DFT results

- tetragonal Ca2BCF3 (space group P4/mbm, No. 127): r2SCAN+rVV10 ΔH_f -2.91 eV per atom
- triclinic Pr3CBr5 (space group P-1, No. 2): r2SCAN+rVV10 ΔH_f -1.82 eV per atom
- La4URu2 (space group C2/c): r²SCAN ΔH_f -0.29 eV per atom
- tetragonal Pb3O4: r²SCAN ΔH_f -1.17 eV per atom; vs experiment: formation enthalpy = -718.6 kJ/mol (298 K, Kubaschewski thermochemical tables)
- CaHAsO4·2H2O (space group Cc): r2SCAN+rVV10 ΔH_f -1.60 eV per atom
- orthorhombic Au2SO4 (space group C222, No. 21): PBE ΔH_f -0.60 eV per atom
- hexagonal BN (space group P63mc, No. 186): optB86b-vdW ΔH_f -1.35 eV per atom; vs experiment: BN (c-BN (cubic)): formation enthalpy = -266.8 kJ/mol (298 K, fluorine bomb calorimetry)
- orthorhombic Ag-Al compound Ag2Al (space group Pnma, No. 62): r²SCAN ΔH_f -0.05 eV per atom
- Y2O2Te (space group I4/mmm): r²SCAN ΔH_f -3.26 eV per atom
- monoclinic OsGe2 (osmium germanide) (space group C2/m, No. 12): r²SCAN ΔH_f -0.06 eV per atom
- hexagonal Li7MgB7 (lithium magnesium boride) (space group P-6m2, No. 187): r²SCAN ΔH_f -0.18 eV per atom
- triclinic Sr2CoMoO6 (strontium cobalt molybdenum oxide) (space group P-1, No. 2): r2SCAN+U ΔH_f -2.50 eV per atom; vs experiment: Sr2CoMoO6 (I4/m): formation enthalpy = -2423 kJ/mol (powder, 298.15 K, drop solution calorimetry)
- cubic SrGe3 (strontium germanide) (space group Pm-3m, No. 221): PBEsol ΔH_f -0.22 eV per atom
- monoclinic LaSBr (space group P21/c, No. 14): r²SCAN ΔH_f -2.45 eV per atom
- SrZnGeO4 (space group I-4): r²SCAN ΔH_f -2.23 eV per atom
- orthorhombic NaAlSiTe4 (space group I222, No. 23): r2SCAN+rVV10 ΔH_f -0.50 eV per atom